Computed values

According to r2SCAN+rVV10, Na$_3$GaBr$_4$ (No. 65) has an effective mass of electrons along the crystallographic a axis of 0.50 m0, an electron m* (∥ c) of 0.53 m0 and an electron effective mass along b of 0.77 m0.

At the r2SCAN+rVV10 level, Cs$_3$SbTe$_4$ (No. 217) shows an average volume per atom of 46.5 Å³ per atom.

According to DFT (r2SCAN), BaPdGa (P213) has a 450 nm reflectance of 43 %, a 550 nm reflectance of 55 %, a 633 nm reflectance of 52 % and a 650 nm reflectance of 51 %.

At the r2SCAN+rVV10 level, C$_{18}$H$_{12}$ (No. 14) shows a hole mass along the b-axis of 2.3 m0, a m$_h$* along c of 5.3 m0 and a hole effective mass along a* of 34 m0.

As measured, C4H3N2O3PZn (P21/c) has a volume of 11.05 Å³/atom (293 K, diffraction). At the r2SCAN+rVV10 level, C$_4$H$_3$N$_2$O$_3$PZn (No. 14) shows an average volume per atom of 10.5 Å³ per atom.

According to r2SCAN+U, TlBa$_2$Cu$_2$AmO$_7$ (No. 25) has an average volume per atom of 14.7 Å³ per atom.

At the DFT (r2SCAN) level, Sc$_6$IrAg$_5$ (No. 65) shows a mean atoms-in-molecules (AIM) charge on Sc of 1.56 e, a mean atoms-in-molecules (AIM) charge on Ir of -2.47 e and a mean atoms-in-molecules (AIM) charge on Ag of -1.38 e.

According to r2SCAN+rVV10, Cs$_2$Hg$_2$P$_2$Se$_6$ (No. 12) has a mean Bader atomic volume of cesium of 38.3 Å^3, a mean Bader atomic volume of mercury of 30.4 Å^3, a mean Bader atomic volume of phosphorus of 15.7 Å^3 and a mean Bader atomic volume of selenium of 35.1 Å^3.

According to hybrid DFT (HSE06), YUSi$_2$O$_8$ (No. 119) has a calculated band gap of 3.17 eV.

According to DFT (r2SCAN), Ca$_2$Pd$_3$AuGa$_4$ (No. 115) has a formation energy of -0.71 eV atom⁻¹.

At the hybrid DFT (HSE06) level, Li$_2$MnGeBr$_6$ (No. 146) shows a calculated smallest direct band-gap energy E$_g$,dir of 3.93 eV.

At the DFT (r2SCAN) level, Pd$_5$Ga$_2$Ge (No. 55) shows a lightness (L*) of 79, an a* of 1, a CIELAB b* of 6 and a metric chroma C*$_{ab}$ of 6.

At the DFT (r2SCAN) level, ScHfRh$_2$ (No. 225) shows a bare conduction-electron plasma energy E$_p$ of 5.92 eV, an energy of the lowest plasmon mode of 12.16 eV, a −Re(ε)/Im(ε) at a wavelength of 633 nm of 0.22, a solar-weighted absorptance of an optically thick sample of 43 %, a T$_{lum}$ (film thickness 10 nm) of 47 % and an average interband dielectric loss factor ε″ over the 800–2500 nm band of 18.

According to hybrid DFT (HSE06), Li2PbP2O7 (R32) has a calculated smallest direct band-gap energy E$_g$,dir of 5.99 eV, a calculated E$_{gap}$ with SO coupling of 5.28 eV and a calculated direct band gap with SOC of 5.37 eV.

According to r2SCAN shifted to the HSE06 gap, ThVO$_4$Br (No. 12) has a refractive index in the long-wavelength limit of 2.07, an optical dielectric constant of 4.30, an index of refraction at 589 nm of 2.15, a birefringence in the long-wavelength limit of 0.204, a Δn(589 nm) of 0.232 and a V$_d$ of 20.

At the DFT (r2SCAN) level, CaY$_5$Zn$_6$ (No. 65) shows a small-sphere absorption in water over the 400–700 nm range of 17 μm²/μm³ and a small-sphere absorption in water over the 700–1350 nm range of 8.3 μm²/μm³.